{"compound": "InSnCu4", "space_group": "F-43m", "method": "HSE06", "D(E) averaged from about 0.2 eV below to about 0.2 eV above EF [states/eV per atom]": 0.201}
{"compound": "ScAlGa", "space_group": "I4/mmm", "method": "r²SCAN", "D(E) averaged from about 0.2 eV below to about 0.2 eV above EF [states/eV per atom]": 0.480, "Drude plasma energy ħω_p averaged over directions [eV]": 4.369, "ωp (basal plane) [eV]": 4.479, "unscreened plasma frequency along c [eV]": 4.142, "mean ρ0 × λ over crystal directions [10⁻¹⁶ Ω m²]": 14.08, "product of resistivity and electron mean free path in the ab plane [10⁻¹⁶ Ω m²]": 13.59}
{"compound": "ScHf4Ti", "space_group": "Amm2", "system": "+2.4% biaxial strain in the (100) plane, other dimensions held", "method": "WC", "D(E) averaged from about 0.2 eV below to about 0.2 eV above EF [states/eV per atom]": 0.815}
{"compound": "TiNb2Mn3", "space_group": "P4/mmm", "system": "+0.5% uniaxial strain along [100]", "method": "r²SCAN", "D(E) averaged from about 0.2 eV below to about 0.2 eV above EF [states/eV per atom]": 0.525, "spin polarisation in the vicinity of the Fermi level [%]": -47.59, "maximum spin magnetic moment on a single atom [Bohr magnetons]": 0.537, "total energy per atom referenced to zero strain [meV atom⁻¹]": 0.354, "uniaxial stress σ (positive in tension) [GPa]": 1.732}
{"compound": "TaMoCo4", "space_group": "F-43m", "method": "HSE06", "remark": "doubtful: a missing or small moment may come from starting with too little spin, or none", "D(E) averaged from about 0.2 eV below to about 0.2 eV above EF [states/eV per atom]": 0.925}
{"compound": "NaRh3B", "space_group": "P6/mmm", "method": "HSE06", "remark": "doubtful", "D(E) averaged from about 0.2 eV below to about 0.2 eV above EF [states/eV per atom]": 0.593}
{"compound": "HfPdAgCd", "space_group": "F-43m", "method": "HSE06", "D(E) averaged from about 0.2 eV below to about 0.2 eV above EF [states/eV per atom]": 0.546, "average Fermi velocity [10⁵ m/s]": 5.434, "modulus of rigidity (Hill average) [GPa]": 35.76, "Young's modulus (Voigt–Reuss–Hill average) [GPa]": 98.17, "single-crystal elastic constant C11 [GPa]": 147.9, "single-crystal elastic constant C12 [GPa]": 118.6}
{"compound": "Mg4LaY", "space_group": "F-43m", "system": "-4.5% biaxial strain in the (110) plane", "method": "r²SCAN", "D(E) averaged from about 0.2 eV below to about 0.2 eV above EF [states/eV per atom]": 0.859, "total energy per atom referenced to zero strain [meV atom⁻¹]": 29.49, "mean in-plane stress (negative in compression) [GPa]": -4.072}
{"compound": "LuRhAu2", "space_group": "P4/mmm", "system": "on the lattice of ScRhAu2", "method": "HISS", "D(E) averaged from about 0.2 eV below to about 0.2 eV above EF [states/eV per atom]": 0.136}
{"compound": "AgLiMgO2", "space_group": "C2/m", "system": "on the lattice of KLiMgO2", "method": "vdW-DF-cx", "D(E) averaged from about 0.2 eV below to about 0.2 eV above EF [states/eV per atom]": 0.157}
{"compound": "hcp Ru", "space_group": "P63/mmc", "method": "HSE12s", "D(E) averaged from about 0.2 eV below to about 0.2 eV above EF [states/eV per atom]": 0.625, "average Fermi velocity [10⁵ m/s]": 8.899}
{"compound": "AgSc2In", "space_group": "P4/mmm", "method": "LAK", "D(E) averaged from about 0.2 eV below to about 0.2 eV above EF [states/eV per atom]": 0.808}
{"compound": "TiTaGaC", "space_group": "P-3m1", "system": "on the lattice of HfTaGaC", "method": "SCAN", "D(E) averaged from about 0.2 eV below to about 0.2 eV above EF [states/eV per atom]": 0.319}
{"compound": "NaIr2", "space_group": "Fd-3m", "system": "on the lattice of NaPt2", "method": "r²SCAN", "D(E) averaged from about 0.2 eV below to about 0.2 eV above EF [states/eV per atom]": 1.608, "Drude plasma energy ħω_p averaged over directions [eV]": 3.834, "mean ρ0 × λ over crystal directions [10⁻¹⁶ Ω m²]": 12.22}
{"compound": "ZrNiCuAl", "space_group": "F-43m", "system": "+0.75% biaxial strain in the (001) plane", "method": "LDA", "D(E) averaged from about 0.2 eV below to about 0.2 eV above EF [states/eV per atom]": 0.456, "average Fermi velocity [10⁵ m/s]": 3.760}
{"compound": "MnRhF6", "space_group": "R-3", "system": "on the lattice of CoRhF6", "method": "r2SCAN-L", "D(E) averaged from about 0.2 eV below to about 0.2 eV above EF [states/eV per atom]": 0.622, "spin polarisation in the vicinity of the Fermi level [%]": 100, "maximum spin magnetic moment on a single atom [Bohr magnetons]": 3.595}
{"compound": "Ru3Al2Si", "space_group": "Cmmm", "method": "MS0", "D(E) averaged from about 0.2 eV below to about 0.2 eV above EF [states/eV per atom]": 0.559}
{"compound": "Sb4AlP4As", "space_group": "I-4m2", "method": "r²SCAN", "D(E) averaged from about 0.2 eV below to about 0.2 eV above EF [states/eV per atom]": 0.329}
{"compound": "ScLa", "space_group": "P-3m1", "method": "WC", "D(E) averaged from about 0.2 eV below to about 0.2 eV above EF [states/eV per atom]": 1.689, "average Fermi velocity [10⁵ m/s]": 1.921}
{"compound": "Zr3TaCN3", "space_group": "Amm2", "method": "GGA-PBEsol", "D(E) averaged from about 0.2 eV below to about 0.2 eV above EF [states/eV per atom]": 0.318, "modulus of rigidity (Hill average) [GPa]": 174.1, "Young's modulus (Voigt–Reuss–Hill average) [GPa]": 432.1, "νH": 0.241, "longitudinal sound speed in the polycrystalline material [km/s]": 7.499, "polycrystalline shear wave velocity [km/s]": 4.380}
{"compound": "Mo3Nb", "space_group": "Cmcm", "system": "on the lattice of Ta3Nb", "method": "optB86b-vdW", "D(E) averaged from about 0.2 eV below to about 0.2 eV above EF [states/eV per atom]": 0.533}
{"compound": "Lu2AlSi2", "space_group": "Immm", "method": "AM05", "D(E) averaged from about 0.2 eV below to about 0.2 eV above EF [states/eV per atom]": 0.441}
{"compound": "L10 CoPt", "system": "+2% uniaxial strain along [001], other dimensions held", "experiment": "CoPt (P4/mmm): ordered moment 1.7 μB (for Co, on a powder)", "method": "TM", "D(E) averaged from about 0.2 eV below to about 0.2 eV above EF [states/eV per atom]": 0.846, "average Fermi velocity [10⁵ m/s]": 4.392, "spin polarisation in the vicinity of the Fermi level [%]": -55.34, "maximum spin magnetic moment on a single atom [Bohr magnetons]": 1.978, "total energy per atom referenced to zero strain [meV atom⁻¹]": 4.917, "uniaxial stress σ (positive in tension) [GPa]": 6.236}
{"compound": "C49 titanium disilicide", "space_group": "Cmcm", "system": "+4.5% uniaxial strain along [001], other dimensions held", "method": "GGA-PBEsol", "D(E) averaged from about 0.2 eV below to about 0.2 eV above EF [states/eV per atom]": 0.284, "total energy per atom referenced to zero strain [meV atom⁻¹]": 25.95, "uniaxial stress σ (positive in tension) [GPa]": 12.63}